* ferberite (FeWO4) in P2/c, -1.6% uniaxial strain along [001]: PET-OMat-S (machine-learned potential) volume 11.8 Å³/atom; vs measured: unstrained FeWO4 (P2/c): volume = 11.31 Å³/atom (diffraction)